Computed values

MACE-MPA-0 (machine-learned potential) run on monoclinic Al5N3As2 (space group No. 8) (remark: doubtful: it relaxed to a cell whose proportions differ from the given one's by over 8%; without LO-TO splitting) finished: highest-frequency Γ mode without LO–TO splitting = 634 cm^-1
PBEsol run on rhombohedral Ba2Mg3Ge (space group No. 166) (remark: without LO-TO splitting) finished: highest-frequency Γ mode without LO–TO splitting = 275 cm^-1
r²SCAN+D3(BJ) run on monoclinic ordered Ba0.5Sr0.25Ca0.25O (space group No. 10), [100]–[010] shear strain: +5.4% (remark: without LO-TO splitting) finished: highest-frequency Γ mode without LO–TO splitting = 447 cm^-1
SevenNet-0 (machine-learned potential) run on rhombohedral SrNiCu2 (space group No. 166) (remark: without LO-TO splitting) finished: highest-frequency Γ mode without LO–TO splitting = 240 cm^-1
LDA run on SrNbOsGa (space group F-43m) (remark: without LO-TO splitting) finished: highest-frequency Γ mode without LO–TO splitting = 219 cm^-1
r²SCAN run on tetragonal LuFe2Si2 (space group No. 139) (remark: without LO-TO splitting) finished: highest-frequency Γ mode without LO–TO splitting = 442 cm^-1
PET-OMat-S (machine-learned potential) run on orthorhombic platinum monogermanide, under biaxial strain of -1.5% in the (001) plane (remark: without LO-TO splitting) finished: highest-frequency Γ mode without LO–TO splitting = 243 cm^-1
PBEsol run on cubic MgPtPdSn (space group No. 216) (remark: without LO-TO splitting) finished: highest-frequency Γ mode without LO–TO splitting = 254 cm^-1
r²SCAN run on trigonal ordered In0.5Ga0.5As0.75Sb0.25 (space group No. 156), ε_[1-100] = +1.6%, uniaxial (remark: without LO-TO splitting) finished: highest-frequency Γ mode without LO–TO splitting = 250 cm^-1
PBEsol run on orthorhombic MgZn2O3 (space group No. 36) (remark: without LO-TO splitting) finished: highest-frequency Γ mode without LO–TO splitting = 537 cm^-1
HSE06 run on tetragonal WCo3In2 (space group No. 123) (remark: without LO-TO splitting) finished: highest-frequency Γ mode without LO–TO splitting = 234 cm^-1
HSE06+D3(BJ) run on uzonite (tetraarsenic pentasulfide) (remark: without LO-TO splitting) finished: highest-frequency Γ mode without LO–TO splitting = 401 cm^-1
PET-OMAD-S (machine-learned potential) run on stannite silver zinc tin sulfide, (001) biaxial strain, ε∥ = +1.5%, ε⊥ = 0 (remark: without LO-TO splitting) finished: highest-frequency Γ mode without LO–TO splitting = 314 cm^-1
r²SCAN run on Pb3Sn3S4Se2 (space group P3m1), -1% uniaxial strain along [0001] (remark: without LO-TO splitting) finished: highest-frequency Γ mode without LO–TO splitting = 234 cm^-1
PET-MAD-S 1.6 (machine-learned potential) run on tetragonal NbSiAs (space group No. 129) (remark: without LO-TO splitting) finished: highest-frequency Γ mode without LO–TO splitting = 389 cm^-1
SevenNet-l3i5 (machine-learned potential) run on tetragonal BaAg2Br8 (space group No. 97) (remark: without LO-TO splitting) finished: highest-frequency Γ mode without LO–TO splitting = 209 cm^-1
rVV10 run on trigonal Sn3TiS7Te (space group No. 156) (remark: without LO-TO splitting) finished: highest-frequency Γ mode without LO–TO splitting = 334 cm^-1
MACE-MPA-0+D3(BJ) (machine-learned potential) run on chalcopyrite copper aluminum telluride (remark: without LO-TO splitting) finished: highest-frequency Γ mode without LO–TO splitting = 310 cm^-1
LDA run on B2 cobalt aluminide (space group No. 221), under biaxial strain of +3% in the (111) plane (remark: without LO-TO splitting) finished: highest-frequency Γ mode without LO–TO splitting = 365 cm^-1
PBEsol run on rhombohedral ordered Hg0.5Cd0.5Se (space group No. 160) (remark: without LO-TO splitting) finished: highest-frequency Γ mode without LO–TO splitting = 185 cm^-1
PET-OMat-S (machine-learned potential) run on monoclinic MgAgAl4 (space group No. 12), under biaxial strain of +2.4% in the (001) plane (remark: without LO-TO splitting) finished: highest-frequency Γ mode without LO–TO splitting = 307 cm^-1
PBEsol run on antifluorite lithia, ε = +4.5% along [001], all other strain components zero (remark: without LO-TO splitting) finished: highest-frequency Γ mode without LO–TO splitting = 532 cm^-1 [lab value: unstrained Li2O (antifluorite, Fm-3m): highest zone-centre phonon = 520 cm⁻¹ (powder, Raman spectroscopy)]
r²SCAN run on tetragonal MnInGaTe4 (space group No. 82) (remark: not the ground state; without LO-TO splitting) finished: highest-frequency Γ mode without LO–TO splitting = 205 cm^-1
LDA run on cubic KCaCoH6 (space group No. 216) (remark: without LO-TO splitting) finished: highest-frequency Γ mode without LO–TO splitting = 1865 cm^-1
rev-vdW-DF2 run on trigonal lithium iodide (space group No. 164), ε_[1-100] = -1%, uniaxial (remark: without LO-TO splitting) finished: highest-frequency Γ mode without LO–TO splitting = 300 cm^-1 [lab value: LiI (Fm-3m): highest zone-centre phonon = 144 cm⁻¹ (film, far-infrared transmission)]
PET-OMat-S (machine-learned potential) run on tetragonal ordered Ta0.5Nb0.5Ni (space group No. 123) (remark: without LO-TO splitting) finished: highest-frequency Γ mode without LO–TO splitting = 249 cm^-1
PBEsol run on cubic Sc6Ga2N (space group No. 225) (remark: without LO-TO splitting) finished: highest-frequency Γ mode without LO–TO splitting = 526 cm^-1
HSE06 run on cubic ZrIrCoAl (space group No. 216), (001) biaxial strain, ε∥ = +2.4%, ε⊥ = 0 (remark: without LO-TO splitting) finished: highest-frequency Γ mode without LO–TO splitting = 268 cm^-1
r²SCAN run on MnInAl2 (space group I4/mmm) (remark: doubtful; without LO-TO splitting) finished: highest-frequency Γ mode without LO–TO splitting = 270 cm^-1
PET-MAD-S 1.6 (machine-learned potential) run on tetragonal NiPtCu8 (space group No. 83), (001) biaxial strain, ε∥ = +1.6%, ε⊥ = 0 (remark: without LO-TO splitting) finished: highest-frequency Γ mode without LO–TO splitting = 226 cm^-1
rev-vdW-DF2 run on 2H-TaS2 (space group P63/mmc), +3% uniaxial strain along [1-100], other dimensions held (remark: without LO-TO splitting) finished: highest-frequency Γ mode without LO–TO splitting = 391 cm^-1 [lab value: unstrained TaS2 (2H, P63/mmc): highest zone-centre phonon = 404 cm⁻¹ (single crystal, 300 K, Raman spectroscopy)]
PBEsol run on rhombohedral CaIn2P2 (space group No. 166) (remark: without LO-TO splitting) finished: highest-frequency Γ mode without LO–TO splitting = 278 cm^-1